- Cu2Al4S7 in C2: HSE06 hybrid DFT volume 19.9 Å³ per atom
- KGdSiO4 in Pnma: PBEsol ΔSCF, scaled to measurement estimated position of the lowest-energy 4f–5d absorption of trivalent cerium 3.58 eV
- FeNiB in C2: r2SCAN meta-GGA volumetric mass density 7.82 g/cc, energy relative to competing phases 43 meV atom⁻¹, cohesive energy 5.39 eV atom⁻¹, D(E_F) 0.54 per eV per atom
- LaAc2V2N6 in I4/mmm: r2SCAN meta-GGA weighted surface energy γ̄ (Wulff shape) 0.97 J/m2, Wulff area ratio A_{hkl}/A_total for the dominant form 41 %, flatness of the Wulff construction 1.73, crystal elongation from the Wulff construction 1, particle sphericity from the Wulff construction 0.88, energy of formation for a particle 5 nanometres in size -1.335 eV atom⁻¹